DFT results

Compound; Space group; System; Method; Mean atomic volume [Å³ per atom]; measured
BaNiF6; R-3m; -; r²SCAN; 13.5; -
Sn3SbTe2; P-3m1; -; r²SCAN+rVV10; 30.4; -
Li2CaTe2; P-3m1; non-spin-polarized; r²SCAN; 26.7; -
Mg2FeGaAl2O8; P2221; -; r²SCAN+U; 10.0; -
BaYAlTiO6; Cm; -; r²SCAN; 11.6; -
gamma′-GaSe; R-3m; -; r²SCAN+rVV10; 24.6; GaSe (P63/mmc): volume = 24.24 Å³/atom (diffraction)
Mn2Fe3Ni3; P-4m2; -; r²SCAN; 12.0; -
rock-salt PbSe; -; -; r²SCAN+rVV10; 28.9; volume = 28.71 Å³/atom (diffraction)